DFT results

At the DFT-PBE level, GaIn2PAs2 (Imm2) (+1.5% (100) biaxial strain, out-of-plane dimension fixed) shows a lowest zone-centre optic mode frequency (negative when imaginary) of 52.19 cm-1.
At the DFT-PBEsol level, CdHg2STe2 (Imm2) shows a ΔHf of -0.24 eV atom⁻¹.
According to HSEsol, BST50 (R3m) (+2% (0001) biaxial strain, out-of-plane dimension fixed) has a calculated lowest direct bandgap of 3.711 eV. In the lab, BaSrTi2O6 (alloy, Pm-3m) shows a smallest direct gap of 3.96 eV (film, optical transmittance).
According to DFT (LDA), ruthenium aluminide (P-6m2) (cell parameters taken from RuIr) (remark: doubtful) has a mean magnitude of the group velocity on the Fermi surface of 5.081 10⁵ m/s.
According to LDA (VWN), WMoS2Se2 (P3m1) (-1.2% biaxial strain in the (0001) plane) has a calculated E_gap of 0.58 eV. In the lab, WMoS2Se2 (alloy, P63/mmc) shows an optical gap of 1.74 eV (nanostructure, UV-Vis absorbance).
According to r2SCAN+D3(BJ), CuSn2CdO4 (Pmm2) (pressure: 6 GPa) has a density of electronic states g(E) within roughly 0.2 eV on either side of the Fermi level of 0.413 states/eV per atom.
According to DFT-PBEsol, potassium dichloroargentate (P4/mmm) has a bulk modulus B0 of 33 GPa.
According to DFT-r2SCAN, Pb4AgO4Cl (P4/n) has a calculated E_gap of 2.50 eV.
At the DFT-PBEsol level, SnNa2CSbO7 (P21/m) shows a mean bond length between the Sb site and its 4 nearest neighbours of 1.963 Å.
According to SevenNet-0 (machine-learned potential), NbAs (I41md) has a V/N of 18.0 A^3/atom. Measurements on it find a volume of 17.39 Å³/atom (diffraction).
According to DFT-PBE, HgKCl3 (Pm-3m) has a V/N of 30.4 A^3/atom.
At the DFT-PBE level, Sn2CGe (P3m1) shows a ΔHf of 0.61 eV atom⁻¹.
According to DFT (LDA), VSnSe4 (P-3m1) has a density of electronic states g(E) within roughly 0.2 eV on either side of the Fermi level of 0.458 states/eV per atom, a spin polarization near the Fermi level of 63.16 % and a highest spin moment of any atom of 1.174 μB.
According to DFT-PBE, Sn2ZrTiO6 (P4/mmm) (remark: doubtful) has an electron effective mass m* of 0.79 m0.
At the WC level, Co2Ni2GeSi3 (Pm) shows a density of electronic states g(E) within roughly 0.2 eV on either side of the Fermi level of 0.368 states/eV per atom.
According to DFT-PBEsol, Ga3InSb2N6 (P3m1) (cell parameters taken from InGa3Al2N6) has an average nearest-neighbor distance ⟨dNN⟩ of 1.928 Å and a mean bond length between the Sb site and its 4 nearest neighbours of 2.125 Å.
According to PBE+D3(BJ), GaInSSe (P-6m2) has a lowest zone-centre optic mode frequency (negative when imaginary) of 18.36 cm-1.
At the DFT-PBE level, AlGa6InN8 (P-42m) (under biaxial strain of -1.2% in the (001) plane) shows a lattice parameter a of 4.538 Å, a c-axis length of 9.285 Å, a crystallographic density Dx of 5.838 g/cm^3, an average nearest-neighbor distance ⟨dNN⟩ of 1.957 Å, a shortest center-to-vertex distance in the N coordination polyhedron of 1.902 Å and a largest N–ligand distance in the first coordination shell of 2.127 Å.
According to LAK, Ga3Hf5 (P63/mcm) has a density of electronic states g(E) within roughly 0.4 eV on either side of the Fermi level of 0.588 states/eV per atom.
At the DFT-r2SCAN level, iridium (pressure: 15 GPa) shows a lattice parameter a of 3.807 Å, a crystallographic density Dx of 23.14 g/cm^3, an average nearest-neighbor distance ⟨dNN⟩ of 2.692 Å, a shortest center-to-vertex distance in the Ir coordination polyhedron of 2.692 Å, a largest Ir–ligand distance in the first coordination shell of 2.692 Å and a relative volume variation of -3.559 %. In experiments on Ir (fcc, Fm-3m) at ambient pressure, a = 3.84 Å (298 K) and the density is 22.65 g/cm³ (0 K).
At the DFT-PBE level, tantala (I4/mmm) (remark: doubtful) shows a directional harmonic mean hole mass ⟨1/mh*⟩⁻¹ of 1.548 m0.
At the MACE-MPA-0 (machine-learned potential) level, Cr2NF (R-3m) shows a V/N of 14.7 A^3/atom.
At the PET-OMAD-S (machine-learned potential) level, AlGaNAs (P3m1) shows a V/N of 16.5 A^3/atom.
At the MACE-MPA-0 (machine-learned potential) level, PdNiSi2 (P21/m) shows a bulk modulus B0 of 159 GPa.
According to PW91, AlBN2 (P-6m2) (at 4 GPa) has a directional harmonic mean hole mass ⟨1/mh*⟩⁻¹ of 1.792 m0.
At the GFN1-xTB (tight binding) level, Cu (Fm-3m) shows a vL (polycrystal) of 3.564 km s⁻¹, an aggregate shear-wave velocity VS of 1.530 km s⁻¹ and a Debye temperature ΘD from the average sound velocity of 213.7 K. In experiments on it, the longitudinal speed of sound is 4.726 km/s (298 K), the transverse speed of sound is 2.26 km/s (293 K, isotropic solid) and the Debye temperature is 343 K (compiled low-temperature limit).
At the DFT-r2SCAN level, beta-tin-type indium(III) antimonide (I-4m2) (under biaxial strain of +0.5% in the (001) plane) shows a lattice parameter a of 5.882 Å, a c-axis length of 3.208 Å, a crystallographic density Dx of 7.078 g/cm^3, an average nearest-neighbor distance ⟨dNN⟩ of 3.048 Å, a shortest center-to-vertex distance in the Sb coordination polyhedron of 3.048 Å and a largest Sb–ligand distance in the first coordination shell of 3.208 Å. When unstrained InSb (cubic, F-43m) is measured, the density is 5.775 g/cm³ (300 K).
According to DFT-PBEsol, Ag3NaI4 (P-43m) (under biaxial strain of +0.75% in the (001) plane) has a crystallographic density Dx of 4.921 g/cm^3, an average nearest-neighbor distance ⟨dNN⟩ of 2.837 Å, a shortest center-to-vertex distance in the Na coordination polyhedron of 3.015 Å, a largest Na–ligand distance in the first coordination shell of 3.015 Å and an out-of-plane strain ε⊥ for the (001) orientation of -1.242 %.
According to MACE-MPA-0 (machine-learned potential), Re2Si (P63/mmc) (remark: without LO-TO splitting) has a highest-frequency Γ mode without LO–TO splitting of 298 cm-1.
At the PW91 level, TaZrSi2 (R-3m) (+2% biaxial strain in the (0001) plane) shows a density of states at the Fermi level of 0.585 states/eV per atom, an E(ε) − E(0) of 5.160 meV per atom and an average in-plane normal stress (+ tensile, − compressive) of 2.249 GPa.
According to DFT (LDA), stannite Cu2MnSnS4 (I-42m) has a density of electronic states g(E) within roughly 0.2 eV on either side of the Fermi level of 0.174 states/eV per atom, a spin polarization near the Fermi level of 20.93 % and a highest spin moment of any atom of 3.808 μB. In the lab, Cu2MnSnS4 (I-42m) shows an ordered moment of 4.28 μB (single crystal, for Mn, 2 K, single-crystal neutron diffraction).
At the DFT-PBEsol level, L12 SnPt3 (Pm-3m) (pressure: 4 GPa) shows a density of electronic states g(E) within roughly 0.2 eV on either side of the Fermi level of 0.298 states/eV per atom and a mean magnitude of the group velocity on the Fermi surface of 3.051 10⁵ m/s.